Simulation summary

r2SCAN+D3(BJ)-ATM+SOC predicts that Hf3Nb3Ir2 [Pmm2, orthorhombic] has a volume of 18 Å³ per atom.
PBEsol predicts that Sr2CaGa2As4 [C2/m, monoclinic] has a volume of 24 Å³ per atom.
HSE06 gives pyrite-type SnO2 [Pa-3, cubic] (+2.25% shear strain between [110] and [001]) a mean distance to the nearest neighbour of 2.070 Å, a shortest distance from O to its first shell of neighbours of 2.062 Å and a longest distance from O to its first shell of neighbours of 2.099 Å.
r2SCAN predicts that Cr3Pt [Pm-3m, cubic] has a volume of 12 Å³ per atom. Experiment gives Cr3Pt (Pm-3n) a volume of 13.08 Å³/atom (diffraction).
r2SCAN predicts that La4Ni3O8 [I4/mmm, tetragonal] (at 6 GPa) has a density of states within about 0.4 eV of the Fermi level of 0.210 states/eV per atom.
r2SCAN+rVV10 gives V2GaB [P63/mmc, hexagonal] a density of states within about 0.2 eV of the Fermi level of 0.338 states/eV per atom.
LDA predicts that LiCd2GaSe4 [I-4, tetragonal] (remark: without LO-TO splitting) has a top optical phonon of 399 cm⁻¹.
MN15-L predicts that SnS2 [Fd-3m, cubic] (at 3 GPa) has a calculated smallest direct gap of 1.987 eV. As measured, SnS2 (P-3m1) at ambient pressure has a smallest direct gap of 2.88 eV (optical measurement).
SevenNet-l3i5 (machine-learned potential) gives MoVSeTe3 [P3m1, trigonal] (remark: doubtful: it includes the strain energy of another functional's geometry) an energy of formation of -0.4 eV per atom.
HSE06 predicts that Pb4SnS3Se2 [I4/mmm] (-2% uniaxial strain along [110]) has a volume of 27 Å³ per atom.
SOGGA11 predicts that Ba4Pb3O10 [I4/mmm, tetragonal] has a calculated smallest direct gap of 0.581 eV.
r2SCAN predicts that Mo2CrN [P63/mmc, hexagonal] has a calculated band gap of 0.0 eV.